Simulation summary

NaAl3Ti2O9 (R-3, No. 148) by r2SCAN meta-GGA -> calculated bandgap energy 3.7 eV
Sc2SnSe4 (Pnma, No. 62) by HSE06 hybrid DFT -> calculated bandgap energy 1.5 eV
CsSrSb (P4/nmm, No. 129) by HSE06 hybrid DFT -> calculated bandgap energy 2.0 eV
cubic antiperovskite Ca3SnO by r²SCAN+rVV10 -> calculated bandgap energy 0.1 eV
Mg2Rh2Al (Immm, No. 71) by r2SCAN meta-GGA -> calculated bandgap energy 0.0 eV
TlNbOBr4 (C2, No. 5) by HSE06 hybrid DFT -> calculated bandgap energy 1.8 eV
YInF6 (P-6) by HSE06 hybrid DFT -> calculated bandgap energy 7.2 eV
BaNiO2 (Cmcm) by HSE06 hybrid DFT -> calculated bandgap energy 2.7 eV
RhIr2Pt2 (I4/mmm, No. 139) by r2SCAN meta-GGA -> calculated bandgap energy 0.0 eV
zinc-blende AlP by HSE06 hybrid DFT -> calculated bandgap energy 2.3 eV [experiment: band gap 2.45 eV (zincblende, 298 K, indirect)]
In(TeO3)Cl (P21/c, No. 14) by HSE06+D3 -> calculated bandgap energy 4.5 eV
Ca2BiI (R-3m, No. 166) by an optimally tuned hybrid with spin-orbit coupling -> calculated bandgap energy 1.4 eV
K2Zr11NbTe8 (Cmmm) by r2SCAN meta-GGA -> calculated bandgap energy 0.0 eV
YNi2Si2 (I4/mmm, No. 139) by r2SCAN meta-GGA -> calculated bandgap energy 0.0 eV
SrZn2As2 (P-3m1, No. 164) by HSE06 hybrid DFT -> calculated bandgap energy 1.1 eV
Cu2CdI4 (I-42m, No. 121) by DD-r²SCANH with spin-orbit coupling -> calculated bandgap energy 2.9 eV
RbCoS2 (C2/c) by r²SCAN+rVV10 -> calculated bandgap energy 0.2 eV
Na4TiO4 (P-1, No. 2) by r2SCAN meta-GGA -> calculated bandgap energy 4.0 eV
NbRuBi (I4mm, No. 107) by r²SCAN+rVV10 -> calculated bandgap energy 0.0 eV
SmCu2Si2 (I4/mmm, No. 139) by r2SCAN meta-GGA (remark: 4f levels left out) -> calculated bandgap energy 0.0 eV
US2O9 (P-1) by r²SCAN+rVV10 -> calculated bandgap energy 2.8 eV
Pt3In2 (R-3m, No. 166) by r2SCAN meta-GGA -> calculated bandgap energy 0.0 eV [experiment: Pt3In2 (P63/mmc): band gap 0 eV (a metal, no gap)]
Ca2YO2(PO4) (Cmc21) by GW (G₀W₀@r²SCAN) -> calculated bandgap energy 6.5 eV
PbCu2SiS4 (Pmn21, No. 31) by r²SCAN+rVV10 -> calculated bandgap energy 1.5 eV [experiment: PbCu2SiS4 (α, trigonal): band gap 1.69 eV]
Tl3SbO3 (P21/c, No. 14) by HSE06 hybrid DFT -> calculated bandgap energy 2.4 eV
PbZrSi2O8 (Pmma, No. 51) by HSE06 hybrid DFT -> calculated bandgap energy 3.0 eV
CsLiO (Pnma, No. 62) by HSE06+D3 -> calculated bandgap energy 3.7 eV
SrAlF5 (C2/c, No. 15) by r2SCAN meta-GGA -> calculated bandgap energy 7.9 eV
ReB2 (P63/mmc, No. 194) by r2SCAN meta-GGA -> calculated bandgap energy 0.0 eV
ThZnAsN (P4/nmm, No. 129) by HSE06+D3 -> calculated bandgap energy 0.9 eV
TlAgTe (Pnma) by HSE06 hybrid DFT -> calculated bandgap energy 1.1 eV
LiIn2NbO6 (R3, No. 146) by r²SCAN+rVV10 -> calculated bandgap energy 3.4 eV